{"compound": "Pt2Ag", "space_group": "P-3m1", "system": "(0001) surface, 14.0 Å film", "method": "HSE06", "electronic density of states near the Fermi level (within about 0.2 eV) [states/eV per atom]": 0.577}
{"compound": "Ag5Cu6Al", "space_group": "Cm", "system": "neutral Ag vacancy (next to 7 Ag and 6 Cu), 36-atom cell", "method": "BEEF-vdW", "electronic density of states near the Fermi level (within about 0.4 eV) [states/eV per atom]": 0.283}
{"compound": "GdBiO4", "space_group": "C2/c", "system": "Sn incorporated on the Bi sublattice, 1 in 4", "method": "PBEsol", "substitution energy [eV]": -0.9}
{"compound": "CoPdO3", "space_group": "R-3", "system": "neutral Co on the Pd site, 40-atom cell", "method": "r2SCAN+rVV10", "remark": "doubtful: the cells may be in different spin or electronic states, so their differences needn't come from the stated change", "electronic density of states near the Fermi level (within about 0.4 eV) [states/eV per atom]": 0.420, "total spin moment ms of the cell [μB]": 9.004}
{"compound": "ScInSe2", "space_group": "R-3m", "method": "PBEsol", "elastic stiffness coefficient c44 [GPa]": 31.72, "VRH Poisson's ratio": 0.252, "longitudinal wave speed cL in a polycrystal [km s⁻¹]": 3.973, "polycrystalline transverse sound velocity [km s⁻¹]": 2.289, "θD from the mean sound velocity [K]": 261.7}
{"compound": "YZrCu4Si4", "space_group": "P4/mmm", "method": "HSE06", "electronic density of states near the Fermi level (within about 0.4 eV) [states/eV per atom]": 0.180}
{"compound": "3R-ScAgO2 (11-20) surface", "system": "9.6 Å film", "method": "HSE06", "E_vac − E_CBM [eV]": 2.1}
{"compound": "Y2MnIr4Si3", "space_group": "P-4m2", "system": "La incorporated on the Y sublattice, 1 in 8", "method": "HSE06", "remark": "not the ground state; doubtful: the cell isn't fully relaxed", "substitution energy [eV]": 0.2}
{"compound": "Sc3Ru2Co", "space_group": "C2/m", "system": "Fe incorporated on the Ru sublattice, 1 in 8", "method": "r2SCAN", "remark": "doubtful: the cells may be in different spin or electronic states, so their differences needn't come from the stated change", "electronic density of states near the Fermi level (within about 0.4 eV) [states/eV per atom]": 0.608, "total spin moment ms of the cell [μB]": 4.143}
{"compound": "CaY2HfP4", "space_group": "P2/m", "system": "Sc incorporated on the Hf sublattice, 1 in 4", "method": "vdW-DF-cx", "remark": "doubtful: it includes the strain energy of another functional's geometry", "substitution energy [eV]": 0.0}
{"compound": "Hf3NbAl8", "space_group": "Cm", "system": "Si incorporated on the Al sublattice (site 2 of 4), 1 in 24", "method": "r2SCAN", "cell parameter a [angstrom]": 9.021, "lattice parameter b [angstrom]": 5.210, "unit-cell parameter c [angstrom]": 9.020, "average bond length at the dopant site (6 nearest neighbors) [angstrom]": 2.604, "change in cell volume per atom [%]": -0.627}
{"compound": "Hf4Mn2Fe5Co", "space_group": "C2/m", "method": "HSE06", "magnetic moment per atom [μB per atom]": 1.3}
{"compound": "Mn6ZnGeN2", "space_group": "P4/mmm", "system": "neutral vacant N site, 40-atom cell", "method": "r2SCAN", "electronic density of states near the Fermi level (within about 0.4 eV) [states/eV per atom]": 0.509, "spin polarization around the Fermi energy [%]": -42.10, "total spin moment ms of the cell [μB]": 83.39, "maximum atom-resolved spin moment [μB]": 3.453}
{"compound": "BeZn3Se4", "space_group": "R3m", "system": "Sb incorporated on the Se sublattice (site 4 of 4), 1 in 16", "method": "r2SCAN", "cell parameter a [angstrom]": 3.926, "unit-cell parameter c [angstrom]": 39.01, "average bond length at the dopant site (4 nearest neighbors) [angstrom]": 2.503, "change in cell volume per atom [%]": 1.530}
{"compound": "Ba2MgB2S6", "space_group": "C2/m", "system": "neutral vacant B site, 33-atom cell, from the pure elements", "method": "r2SCAN", "formation enthalpy [eV]": 3.5}
{"compound": "Ca4BiTe2I (100) surface", "space_group": "I4/mmm", "system": "12.7 Å film", "method": "r2SCAN", "surface energy σ [J m⁻²]": 0.3}
{"compound": "Ni3AuSb8", "space_group": "R-3", "method": "r2SCAN", "cell parameter a [angstrom]": 9.034, "unit-cell parameter c [angstrom]": 11.01}
{"compound": "Ti6ZnBi", "space_group": "P-6m2", "system": "Pb substituting for Bi, 1 in 6", "method": "optB88-vdW", "remark": "doubtful: the average over energy may be far from the value at the Fermi level itself, and can even change the other way", "electronic density of states near the Fermi level (within about 0.4 eV) [states/eV per atom]": 1.225}
{"compound": "Y2IrNi", "space_group": "P2_1/m", "method": "PBEsol", "electronic density of states near the Fermi level (within about 0.2 eV) [states/eV per atom]": 0.594}
{"compound": "chalcopyrite silver gallium sulfide", "system": "Cr incorporated on the Ag sublattice, 1 in 8", "method": "LDA", "remark": "doubtful: it includes the strain energy of another functional's geometry", "substitution energy [eV]": 0.9}
{"compound": "WMoS2Se2", "space_group": "Pmn2_1", "method": "r2SCAN", "theoretical width of the largest electronic gap close to EF [eV]": 1.071, "theoretical electronic gap between occupied and empty levels [eV]": 1.071, "experiment": "WMoS2Se2 (alloy, P63/mmc): optical gap = 1.74 eV (nanostructure, UV-Vis absorbance)"}
{"compound": "GaB4P4Sb", "space_group": "I-4", "system": "neutral Sb on the P site, 30-atom cell, from the pure elements", "method": "SevenNet-l3i5 (machine-learned potential)", "formation enthalpy [eV]": 2.1}
{"compound": "TaRuPtPd", "space_group": "Pmmm", "system": "neutral Pd-on-Pt antisite, 32-atom cell", "method": "BEEF-vdW", "electronic density of states near the Fermi level (within about 0.4 eV) [states/eV per atom]": 0.607}
{"compound": "WNi2", "space_group": "Immm", "method": "PBEsol", "polycrystalline transverse sound velocity [km s⁻¹]": 2.885, "θD from the mean sound velocity [K]": 419.9}
{"compound": "Y4Zn3Al (10-10) surface", "space_group": "R-3m", "system": "7.2 Å film", "method": "r2SCAN+D3(BJ)", "surface energy σ [J m⁻²]": 1.5}
{"compound": "orthorhombic zinc tin nitride (100) surface", "space_group": "Pna2_1", "system": "8.8 Å film", "method": "HSE12s", "remark": "doubtful: it includes the strain energy of another functional's geometry", "surface energy σ [J m⁻²]": 1.7}
{"compound": "Co6NiCu3", "space_group": "P3m1", "method": "vdW-DF", "electronic density of states near the Fermi level (within about 0.4 eV) [states/eV per atom]": 0.936, "spin polarization around the Fermi energy [%]": -55.38, "maximum atom-resolved spin moment [μB]": 1.579}
{"compound": "Ba2CrO3F (100) surface", "space_group": "P4/nmm", "system": "7.9 Å film", "method": "HSE06", "magnetic moment per atom [μB per atom]": 0.4}
{"compound": "Sc2Zr3C4", "space_group": "C2/m", "system": "(110) surface, 12.5 Å film", "method": "r2SCAN+SOC", "remark": "doubtful: it includes the strain energy of another functional's geometry", "surface energy σ [J m⁻²]": 2.9}
{"compound": "CsCl2", "space_group": "P-1", "system": "neutral Cl vacancy (1-fold site), 30-atom cell", "method": "r2SCAN", "total spin moment ms of the cell [μB]": 1, "maximum atom-resolved spin moment [μB]": 0.418}
{"compound": "delta′-niobium nitride", "space_group": "P6_3/mmc", "system": "Cd incorporated on the Nb sublattice, 1 in 18", "method": "HSE06", "electronic density of states near the Fermi level (within about 0.4 eV) [states/eV per atom]": 0.205}
{"compound": "NiSi2P3 (100) surface", "space_group": "Imm2", "system": "5.2 Å film", "method": "PBEsol", "electronic density of states near the Fermi level (within about 0.2 eV) [states/eV per atom]": 0.537}